PBEsol gives tetragonal ordered ZnSn0.5Ge0.5As2 [I-4, no. 82] a ΔEf of -0.13 eV per atom.

GLLB-SC gives wurtzite gallium monophosphide [P6_3mc, no. 186] a calculated band gap of 2.25 eV. In experiments on GaP (P63mc), the band gap is 2.19 eV (nanostructure, film, 10 K, photoluminescence excitation).

HSE06 predicts that LaHgPO [P4/nmm] has a V/N of 19.9 Å3/atom.

PET-OMat-S (machine-learned potential) gives trigonal MgIr2Sn2 [P-3m1, no. 164] (+1.5% (11-20) biaxial strain, out-of-plane dimension fixed) a lowest zone-center optical phonon frequency (negative if imaginary) of 65.49 1/cm.

MS0 gives hexagonal ScRuGa [P-62m, no. 189] a calculated band gap of 0.00 eV.

LDA predicts that orthorhombic ScBiO4 [Cmmm, no. 65] has a V/N of 12.7 Å3/atom.

HSE06 predicts that rhombohedral Hf2Mn3Ga [R-3m, no. 166] (+1% (0001) biaxial strain, out-of-plane dimension fixed) has a lowest zone-center optical phonon frequency (negative if imaginary) of 111.1 1/cm.

r2SCAN predicts that Ba2SrSeO6 [Fm-3m] has a bulk modulus K of 117 GPa.